Computed values

Cr3Fe3Ni2C2 (space group P-4m2) | DFT-LDA | magnetic moment 0.51 Bohr magnetons per atom
LiNaNi2O4 (space group Imma, #74) | PBE+U | magnetic moment 0.25 Bohr magnetons per atom
Co2F7Li (space group C2/c, #15) | PBE+U | magnetic moment 0.00 Bohr magnetons per atom
CoRh (space group P-6m2, #187), biaxially strained by -1% in the (0001) plane | DFT (PBEsol) | magnetic moment 1.22 Bohr magnetons per atom
vanadium dioxide (space group I4/mmm, #139) | DFT-LDA | magnetic moment 0.24 Bohr magnetons per atom
dinickel germanide (space group P63/mmc, #194), keeping the Ni2Si lattice | DFT (PBE) | magnetic moment 0.00 Bohr magnetons per atom
CrLi2Se2 (space group P-4m2, #115) | DFT-LDA | magnetic moment 0.80 Bohr magnetons per atom
Ba2HfO6Ru (space group P4/mmm, #123), biaxially strained by +1.6% in the (001) plane | DFT-LDA (remark: not the ground state) | magnetic moment 0.00 Bohr magnetons per atom
Pb2TiRuO6 (space group Pmm2), on the lattice of Ba2TiRuO6 | DFT (PBE) (remark: doubtful) | magnetic moment 0.09 Bohr magnetons per atom
Mn2O4Tl (space group Pnma, #62) | r2SCAN meta-GGA | magnetic moment 1.00 Bohr magnetons per atom
FePd (space group R-3m, #166) | DFT (PBEsol) | magnetic moment 1.60 Bohr magnetons per atom; vs observed: Fe0.5Pd0.5 (alloy, Fm-3m): saturation moment per atom 1.604 μB
Li2Mn3F8 (space group R-3m) | LDA+U | magnetic moment 1.15 Bohr magnetons per atom
iron (space group Im-3m, #229), biaxially strained by -1.6% in the (001) plane | r2SCAN meta-GGA | magnetic moment 2.33 Bohr magnetons per atom; vs observed: unstrained Fe (bcc, Im-3m): saturation moment per atom 2.2 μB (0 K)
CrCuO2 (space group R-3m, #166), at 10 GPa | DFT (PBEsol) | magnetic moment 0.75 Bohr magnetons per atom
O6RuSr2Zr (space group I4/m, #87), +3.6% (001) biaxial strain, out-of-plane dimension fixed | DFT (PBEsol) | magnetic moment 0.20 Bohr magnetons per atom
CMn2ReSn (space group P4/mmm, #123) | PW91 | magnetic moment 0.57 Bohr magnetons per atom
F10K2OV2 (space group P2/c, #13) | PBE+U | magnetic moment 0.00 Bohr magnetons per atom
μ-Fe6Ta7, biaxially strained by +1.6% in the (0001) plane | DFT (PBE) | magnetic moment 0.51 Bohr magnetons per atom
Ba2CrO6Sb (space group Fm-3m, #225) | r2SCAN meta-GGA | magnetic moment 0.00 Bohr magnetons per atom
MoSe3Y (space group P3m1, #156) | HSE06 hybrid DFT | magnetic moment 0.39 Bohr magnetons per atom
CoFeNiPd (space group Pmmm, #47) | DFT-LDA | magnetic moment 1.36 Bohr magnetons per atom; vs observed: Fe0.25Co0.25Ni0.25Pd0.25 (alloy, Fm-3m): saturation moment per atom 1.478 μB (magnetization isotherm at 50 K)
FeNi (space group R-3m, #166) | LAK | magnetic moment 1.81 Bohr magnetons per atom; vs observed: Fe0.5Ni0.5 (alloy, Fm-3m): saturation moment per atom 1.56 μB (single crystal, 300 K, disordered, volume magnetization)
AgCrMo2O8 (space group C2/c, #15) | r2SCAN meta-GGA | magnetic moment 0.00 Bohr magnetons per atom
Ag4VMn3O8 (space group P2/m) | PBE+U | magnetic moment 0.88 Bohr magnetons per atom